{"compound": "HfGeO4", "space_group": "C2/c", "system": "Pb substituting for Hf, 1 in 4", "method": "DFT (LDA)", "remark": "doubtful", "calculated largest spacing between adjacent energy levels near the Fermi level [eV]": 1.716}
{"compound": "3R-AgInO2", "system": "Te_{Ag} defect, 25% Te doping", "lab value": "undoped AgInO2 (α, delafossite, R-3m): band gap = 1.92 eV", "method": "r2SCAN-L", "remark": "doubtful: the cells may be in different spin or electronic states, so their differences needn't come from the stated change", "calculated largest spacing between adjacent energy levels near the Fermi level [eV]": 0.346, "calculated HOMO-LUMO gap [eV]": 0.000}
{"compound": "chalcopyrite CdSnAs2", "lab value": "band gap = 0.26 eV (chalcopyrite)", "method": "PBE0", "calculated largest spacing between adjacent energy levels near the Fermi level [eV]": 0.744, "calculated HOMO-LUMO gap [eV]": 0.744}
{"compound": "V2CdCl6", "space_group": "C2/m", "method": "hybrid DFT (HSE06)", "remark": "not the ground state", "calculated largest spacing between adjacent energy levels near the Fermi level [eV]": 3.328, "calculated HOMO-LUMO gap [eV]": 3.328, "largest local magnetic moment (spin contribution) [μB]": 2.643}
{"compound": "double perovskite NaMgLaWO6", "space_group": "C2/m", "system": "Rb_{Na} defect, substituted fraction x = 1/4", "method": "DD-RSH-CAM", "calculated largest spacing between adjacent energy levels near the Fermi level [eV]": 5.956, "calculated HOMO-LUMO gap [eV]": 5.956}
{"compound": "Cd15BiSe16", "space_group": "I-43m", "method": "DFT (r2SCAN)", "calculated largest spacing between adjacent energy levels near the Fermi level [eV]": 1.257, "calculated HOMO-LUMO gap [eV]": 0.000}
{"compound": "K2AlH5", "space_group": "P4/mmm", "system": "v_{H} (q = 0) defect (2-fold site), 32-site supercell", "method": "GAM", "calculated largest spacing between adjacent energy levels near the Fermi level [eV]": 0.707, "calculated HOMO-LUMO gap [eV]": 0.449}
{"compound": "InGaS3", "space_group": "P61", "lab value": "band gap = 2.73 eV (imaging spectroscopic ellipsometry)", "method": "HISS", "calculated largest spacing between adjacent energy levels near the Fermi level [eV]": 3.790, "calculated HOMO-LUMO gap [eV]": 3.790}